DFT results

H<sub>2</sub>ScBr<sub>5</sub> [P1, #1] by r2SCAN+D3(BJ) (remark: without LO-TO splitting) => ω<sub>max</sub>(Γ) 1422 cm-1
LaAgGaIn [F-43m, #216] by MACE-MPA-0 (machine-learned potential) => Hill-averaged shear modulus G<sub>H</sub> 13.53 GPa, Hill-averaged Young's modulus 37.60 GPa, single-crystal elastic constant C11 79.86 GPa, single-crystal elastic constant C12 45.10 GPa, single-crystal elastic constant C44 11.43 GPa, VRH Poisson's ratio 0.390
Ta3ZrW2 [P4/mmm], +1% uniaxial strain along [001] by EAM (force field) => lowest optical phonon frequency at Γ (imaginary shown as negative) 78.10 cm-1
Hf<sub>2</sub>CuC [P6<sub>3</sub>/mmc, #194] by SevenNet-l3i5 (machine-learned potential) => enthalpy of formation -0.53 eV atom⁻¹
B<sub>6</sub>P<sub>5</sub>N [P-62m, #189] by r2SCAN+rVV10 => m<sub>h</sub>* (harmonic average over directions) 0.241 m_e, largest normal-mode wavenumber at the simulation cell's Brillouin-zone center 1104 cm-1
SrAuZnSi2 [I-4m2] by DFT (PBEsol) => calculated energy band gap 0.00 eV
TeBiBr [P3m1, #156] by r2SCAN+D4 => enthalpy of formation -0.65 eV atom⁻¹; vs expt.: formation enthalpy = -127.2 kJ/mol (298 K, from decomposition vapour pressure data)
PbLaAuSeTe<sub>2</sub> [Cmcm, #63] by DFT (PBEsol) (remark: without LO-TO splitting) => ω<sub>max</sub>(Γ) 155 cm-1
rock-salt ZnO [Fm-3m], +1.5% biaxial strain in the (110) plane, other dimensions held by DD-RSH-CAM => calculated direct band gap 4.246 eV; vs expt.: unstrained ZnO (P63mc): band gap = 3.4 eV (0 K)
Sc3GaAlN5 [I4mm], on the lattice of Sc3InAlN5 by HSE06 hybrid DFT => average nearest-neighbour interatomic distance 2.150 Å, mean distance between the gallium site and the 6 closest atoms 2.234 Å
RbKCa<sub>2</sub>As<sub>2</sub> [P4mm, #99] by rSCAN => enthalpy of formation -1.01 eV atom⁻¹
SiB [R3m, #160] by PET-OMat-S (machine-learned potential) => atomic volume 10.3 Å³ per atom
Ba<sub>2</sub>CN<sub>2</sub>O [R-3m, #166], in the Sr<sub>2</sub>CN<sub>2</sub>O lattice by HSE06 hybrid DFT => calculated direct band gap 3.767 eV
LaC [I-43m] by SevenNet-0 (machine-learned potential) => atomic volume 31.0 Å³ per atom
cadmium metastannate [R3c, #161] by HSE06 hybrid DFT => m<sub>e</sub>* 0.21 m_e
YSc<sub>5</sub>WO<sub>12</sub> [P1, #1], (001) biaxial strain, ε = +1% by DFT (PBEsol) (remark: without LO-TO splitting) => ω<sub>max</sub>(Γ) 810 cm-1
hcp Co [P63/mmc], +3% shear strain between [1-100] and [0001] by DFT-LDA => total magnetic moment per atom 1.61 Bohr magnetons per atom; vs expt.: unstrained Co (P63/mmc): saturation moment per atom = 1.72 μB (from saturation magnetisation)
SrBiBS<sub>4</sub> [C2/m, #12], (100) biaxial strain, ε = -2.4% by MACE-MPA-0 (machine-learned potential) => atomic volume 23.3 Å³ per atom
ReIr<sub>3</sub> [P6<sub>3</sub>/mmc, #194] by HSE12 => calculated energy band gap 0.00 eV
PtNO<sub>2</sub>F<sub>6</sub> [Cmmm, #65] by r2SCAN+D3(BJ) (remark: doubtful: two programs disagree under rVV10) => a 6.661 Å
KLaHf<sub>2</sub>O<sub>6</sub> [P4/mmm, #123] by DFT (PBEsol) => atomic volume 13.7 Å³ per atom
SrCuGe<sub>3</sub> [I4mm, #107] by AM05 => DOS near E<sub>F</sub> (about ±0.2 eV) 0.232 states/eV per atom
GaAl2N2P [Cm] by HSE06 hybrid DFT (remark: doubtful: it includes the strain energy of another functional's geometry) => enthalpy of formation -0.82 eV atom⁻¹
Na<sub>2</sub>PtIBr<sub>5</sub> [P1, #1] by r2SCAN+D3(BJ) (remark: doubtful) => m<sub>h</sub>* (harmonic average over directions) 3.567 m_e
cubic pyrochlore calcium pyrotantalate by vdW-DF-cx => calculated energy band gap 2.23 eV
PbMg<sub>2</sub>ZnSe<sub>4</sub> [Pm, #6] by BEEF-vdW => atomic volume 28.9 Å³ per atom
CoAuSn [I4/mmm] by HSE06 hybrid DFT => DOS near E<sub>F</sub> (about ±0.2 eV) 0.377 states/eV per atom
spinel Ge<sub>2</sub>SiN<sub>4</sub>, (111) biaxial strain, ε = +3% by DFT (PBEsol) (remark: without LO-TO splitting) => ω<sub>max</sub>(Γ) 798 cm-1
SrCu<sub>2</sub>Si [P6<sub>3</sub>/mmc, #194] by HSE06 hybrid DFT => DOS near E<sub>F</sub> (about ±0.2 eV) 0.260 states/eV per atom
Cd<sub>3</sub>MgSTe<sub>3</sub> [P3m1, #156] by DFT (PBEsol) => lowest optical phonon frequency at Γ (imaginary shown as negative) 22.54 cm-1, mean phonon thermal conductivity κ<sub>ph</sub> at a temperature of 300 K 2.993 W/m-K, lattice contribution to the thermal conductivity normal to the c axis at 300 K 3.256 W/m-K, lattice thermal conductivity κ<sub>L</sub> along c at 300 K 2.467 W/m-K, orientation-averaged phonon thermal conductivity at 300 K for isotopically pure material 3.035 W/m-K
Ga2NSb [Pmc21], at 2 GPa by DFT (PBEsol) => lowest optical phonon frequency at Γ (imaginary shown as negative) 31.97 cm-1
Hf<sub>2</sub>Ge [I4/mcm, #140] by HISS => lowest optical phonon frequency at Γ (imaginary shown as negative) 80.47 cm-1